Calculated properties

Within DFT-HSE06, ordered BaMg$_{0.25}$Zn$_{0.75}$Ge in I-42m is found to have an average volume per atom of 27.2 Å³/atom. Zr$_2$Ir$_3$Cd$_2$ in R-3m (+2.4% uniaxial strain along [1-100]) was studied in DFT-PBEsol, where its average volume per atom equals 18.6 Å³/atom. Within PET-OMat-S (machine-learned potential), MgPtPd$_2$ in P4/mmm (-1% biaxial strain in the (001) plane) is found to have an average volume per atom of 15.5 Å³/atom. Within rVV10, A15 V$_3$Ge in Pm-3n (-1% uniaxial strain along [001]) is found to have an average volume per atom of 13.6 Å³/atom. Experimentally, unstrained V3Ge (Pm-3n) has a volume of 13.69 Å³/atom (diffraction). Within DFT-PBEsol, Ca$_3$SbCl$_3$ in Pm-3m is found to have an average volume per atom of 29.1 Å³/atom. ZrAgAl in P-6m2 was studied in DFT-r2SCAN, where its average volume per atom equals 18.6 Å³/atom. Within DFT-r2SCAN, W2IrPt in Pmm2 is found to have an average volume per atom of 15.0 Å³/atom. Within MS-B86bl, Cs$_2$K$_2$OBr$_2$ in I4/mmm is found to have an average volume per atom of 40.2 Å³/atom. AlSiCN in P3m1 (at 8 GPa) was studied in DFT-PBEsol, where its average volume per atom equals 10.1 Å³/atom. HfTi2Te6 in P-31m was studied in r2SCAN+D3(BJ), where its average volume per atom equals 28.3 Å³/atom. ZnAl2Se4 in P-42m was studied in DFT-r2SCAN, where its average volume per atom equals 23.9 Å³/atom. In the lab, ZnAl2Se4 (I-4) shows a volume of 23.58 Å³/atom (diffraction). Within DFT-PBEsol, LiIrAs$_2$O$_6$ in R3 (remark: doubtful: two programs disagree under PBEsol) is found to have an average volume per atom of 11.9 Å³/atom. Within DFT-r2SCAN, Pb$_7$S$_5$SeTe in R3m is found to have an average volume per atom of 28.1 Å³/atom. Ga2IBr3 in Cm was studied in HSE06+D3(BJ), where its average volume per atom equals 33.6 Å³/atom. YPSe$_4$ in P-1 (at 0.5 GPa) was studied in HSE06+D3(BJ), where its average volume per atom equals 24.7 Å³/atom. VPdNi2Ge2 in P4mm (at 15 GPa) was studied in DFT-HSE06, where its average volume per atom equals 12.3 Å³/atom.